Simulation summary

rhombohedral KNaBeGeI$_{6}$ [R3]; PET-MAD-S 1.6+D3(BJ) (machine-learned potential); average volume per atom: 40 A^3/atom
Sc3GeN [Pm-3m]; HSE12; incompressibility: 128 GPa
WCo2 [C2/m], at 6 GPa; HSE06; computed band gap E$_{g}$: 0.0 eV
monoclinic Zr$_{2}$SSe$_{3}$ [Cm]; rVV10 (remark: doubtful: it relaxed to a cell whose proportions differ from the given one's by over 8%); incompressibility: 82 GPa
orthorhombic PbCdSn$_{2}$Te$_{4}$ [Imma]; PET-OMat-S (machine-learned potential); G$_{VRH}$: 17.58 GPa; Young's modulus (Voigt–Reuss–Hill average): 46.01 GPa; Poisson's ratio (Voigt–Reuss–Hill average): 0.308; longitudinal wave velocity of the polycrystalline aggregate: 3.053 km/s; transverse acoustic velocity v$_{T}$ in polycrystalline form: 1.607 km/s; Debye temperature (elastic): 167.6 K
KAgRuCl6 [P312]; PBEsol+DMFT; largest paramagnetic-state d-shell local moment at long times: 1.754 μ_B; max. d-shell μ$_{inst}$: 2.127 μ_B
triclinic Rb$_{2}$K$_{2}$Ag$_{2}$AsP [P1]; TASK; computed band gap E$_{g}$: 2.1 eV
orthorhombic TaW$_{3}$Cu$_{2}$ [Cmmm], +3% uniaxial deformation along [010]; HSE06; average volume per atom: 15 A^3/atom
orthorhombic MgTiAu$_{4}$ [Cmmm]; PBEsol; incompressibility: 148 GPa
rhombohedral Hf$_{2}$InN [R$\bar{3}$m]; PET-OMat-S (machine-learned potential); heat of formation: -1.0 eV per atom
AlNi [C2/m], +3% biaxial strain in the (001) plane; MEAM (force field) (remark: doubtful: it relaxed to a cell whose proportions differ from the given one's by over 8%); average volume per atom: 14 A^3/atom; vs measured: unstrained AlNi (Pm-3m): volume 11.96 Å³/atom (diffraction)
chalcopyrite-type CuPN$_{2}$, +1.6% isotropic strain within the (100) plane; GW (G0W0@HSE06); computed band gap E$_{g}$: 3.4 eV